Calculated properties

A (100) film of TaAsP (about 12 Å thick (on the ordered crystal's own axes), with Sb for the outermost As) was studied in RPBE, where its work function equals 4.64 eV.
Within DFT-PBEsol, a (100) film of NbWO4 (about 10 Å thick ({110} on the underlying tetragonal axes)) is found to have a work function of 4.63 eV.
As measured, ZrN (Fm-3m) has a work function of 3.9 eV. The (001) surface of rock-salt ZrN in Fm-3m (6.9 Å film) was studied in DFT-PBEsol, where its work function equals 2.23 eV.
When MoTe2 (1T' (monoclinic), P21/m) is measured, the work function is 4.5 eV (film, UPS). Within DFT (LDA), a sheet of MoTe2 in P21/m (1 layer) is found to have a work function of 4.69 eV.
Within DFT-r2SCAN, the (10-10) facet of Au2CuSn3 in P-3m1, #164 (3.7 Å film) is found to have a work function of 4.49 eV.
A sheet of TiPI in P3m1, #156 (4 layers) was studied in PBE+D3(BJ) (remark: doubtful), where its work function equals 3.67 eV.
As substituting for S (next to 3 Sc) in a sheet of Sc2Ge2S5 (1 in 20) was studied in DFT-PBEsol (remark: doubtful), where its work function equals 6.25 eV.
Within DFT-PBEsol, hafnium-site vanadium in a sheet of HfSe2 (1 in 12) is found to have a work function of 5.36 eV.
Within r²SCAN+rVV10, a sheet of Mo3SnTe8 in Pm (2 layers) (remark: doubtful) is found to have a work function of 4.76 eV.
Within DFT-PBE, the (0001) facet of Li5Sn2 in R-3m, #166 (13.2 Å film) is found to have a work function of 3.42 eV.
Within DFT-PBE, the (110) facet of AgSe in F-43m, #216 (6.3 Å film) is found to have a work function of 5.71 eV.
The (100) facet of TiNiGe2 in Pmn2_1, #31 (9.8 Å film) was studied in DFT (LDA), where its work function equals 4.35 eV.